DFT results

We ran DFT-PBEsol on the (110) surface of CuTlSe2 (I-42d) (8.3 Å film) and found that its mean distance to the nearest neighbour is 2.415 Å, its distance between the film's outermost nuclei is 6.546 Å and its shortest distance between two atoms is 2.299 Å.

We ran MACE-MPA-0 (machine-learned potential) on rhombohedral NaLiTa2O6 (R3) and found that its elastic constant C44 is 19.72 GPa, its highest zone-centre vibration of the computed cell is 791.8 cm⁻¹, its Poisson's ratio (Hill average) is 0.281, its longitudinal speed of sound in a polycrystal is 4.298 km/s, its transverse speed of sound in a polycrystal is 2.372 km/s and its elastic Debye temperature is 338.9 K.

We ran PET-OMat-S+D3(BJ) (machine-learned potential) on anatase-type ZrO2 and found that its volume is 14.4 Å³/atom. As measured, ZrO2 (P21/c) has a volume of 11.74 Å³/atom (diffraction).

When a neutral missing O atom (VO) (site 2 of 2) in tetragonal ScSi2TaO8 (I-4m2) (36-atom supercell) is calculated with DFT-PBE, the largest shift of a host atom is 0.224 Å.

We ran DFT (LDA) on trigonal TiMoN2 (P-3m1) (remark: doubtful: it includes the strain energy of another functional's geometry) and found that its formation energy is -1.65 eV/atom.

When a (111)-oriented cubic Rb2SbBr6 surface (Fm-3m) (film 18.4 angstroms in thickness) is calculated with DFT-PBEsol, the density of states within about 0.2 eV of the Fermi level is 0.323 states/eV per atom.

When SnGe5Si10 (P1) is calculated with DFT-PBE, the theoretical band gap is 0.45 eV.

When a two-dimensional crystal of rhombohedral Mn2SbPSe6 (R3) (1-layer-thick film) is calculated with rVV10, the cleavage energy is 0.41 J/m2.

When Te-site Cl (ClTe) in cubic ordered HgTe0.75S0.25 (P-43m) (1/12 substitution) is calculated with PBE+D3 (remark: doubtful: it includes the strain energy of another functional's geometry), the substitution energy is -0.48 eV.

We ran DFT-PBEsol on a neutral missing C atom (VC) in tetragonal ZrTiHf2C2N2 (P4/mmm) (32-atom cell, μ_i = μ_i(pure element)) and found that its formation energy is 1.48 eV.

We ran DFT-PBE on the (001) surface of HfPdSi (Pnma) (15.2 Å film) and found that its mean distance to the nearest neighbour is 2.580 Å, its distance between the film's outermost nuclei is 13.82 Å and its shortest distance between two atoms is 2.471 Å.

We ran PET-OMat-S (machine-learned potential) on a (11-20)-oriented hexagonal AlCu surface (P-6m2) (film 4.1 angstroms in thickness) and found that its surface energy is 1.28 J/m2.